GaAlNP [Pmm2, No. 25], +1% uniaxial strain along [100] / MACE-MPA-0 (machine-learned potential) / V/N 15 Å^3/atom
Mn₃Co [P4/mmm, No. 123] / PBE (remark: doubtful) / V/N 12 Å^3/atom
HfVSi₂ [Pmn2₁, No. 31] / AM05 / V/N 15 Å^3/atom
HfRu2IrO8 [C2/m], +1.2% uniaxial strain along [100] / MACE-MPA-0 (machine-learned potential) / V/N 11 Å^3/atom
tetragonal zirconia / PBE / V/N 12 Å^3/atom; vs expt.: volume 11.13 Å³/atom (diffraction)
titanium orthosilicate (TiSiO₄) [P2₁, No. 4] / PBE / V/N 19 Å^3/atom
D022 tantalum trialuminide [I4/mmm, No. 139] / MACE-MPA-0 (machine-learned potential) / V/N 15 Å^3/atom; vs expt.: volume 15.75 Å³/atom (293 K, diffraction)
Zr₃Co₃Ge₂Si [P6̄, No. 174] / PBEsol / V/N 15 Å^3/atom
MgZnSe2 [Cm], -2.4% uniaxial strain along [001] / PBEsol / V/N 24 Å^3/atom
Sr₃Hf₂SnO₉ [P3̄m1, No. 164] / PBEsol / V/N 14 Å^3/atom
smithsonite (zinc carbonate), +1% biaxial strain in the (0001) plane / WC / V/N 9 Å^3/atom; vs expt.: unstrained ZnCO3 (R-3c): volume 9.39 Å³/atom (diffraction)
InCr₂Mn₃O₉ [P6₃cm, No. 185] / PBE+U / V/N 11 Å^3/atom
ruthenium aluminide (RuAl) [R3̄m, No. 166] / PBEsol / V/N 14 Å^3/atom; vs expt.: RuAl (Pm-3m): volume 13.39 Å³/atom (diffraction)
Ruddlesden-Popper strontium orthotitanate / CHGNet 0.3.0 (machine-learned potential) / V/N 14 Å^3/atom; vs expt.: volume 13.58 Å³/atom (diffraction)
In2Ga3Sb5 [R3m] / LDA / V/N 30 Å^3/atom
Hg2Zn5S6Se [R3m] / MACE-MPA-0 (machine-learned potential) / V/N 22 Å^3/atom
YInN2 [R-3m] / PBE / V/N 14 Å^3/atom
SnSiC₂ [P6₃mc, No. 186] / PET-OMat-S (machine-learned potential) / V/N 13 Å^3/atom
barium disulfide (BaS₂) [I4/mmm, No. 139] / PBEsol / V/N 27 Å^3/atom; vs expt.: BaS2 (C2/c): volume 29.04 Å³/atom (diffraction)
In₂Ga₃PSb₄ [R3m, No. 160], -2% biaxial strain in the (10-10) plane / PET-MAD-S 1.6 (machine-learned potential) / V/N 29 Å^3/atom
D022 TiAl3 [I4/mmm], -2.4% uniaxial strain along [110] / EAM (force field) (remark: doubtful: it relaxed to a cell whose proportions differ from the given one's by over 8%) / V/N 17 Å^3/atom
SnSiGe₂ [P4̄m2, No. 115], -2% uniaxial strain along [100] / PET-MAD-S 1.6 (machine-learned potential) / V/N 25 Å^3/atom
GeSi₃C₃Sn [P3m1, No. 156], -1.6% uniaxial strain along [11-20] / PBE / V/N 14 Å^3/atom
Ge₇SiC₈ [P3m1, No. 156], +1.6% biaxial strain in the (0001) plane / rev-vdW-DF2 / V/N 13 Å^3/atom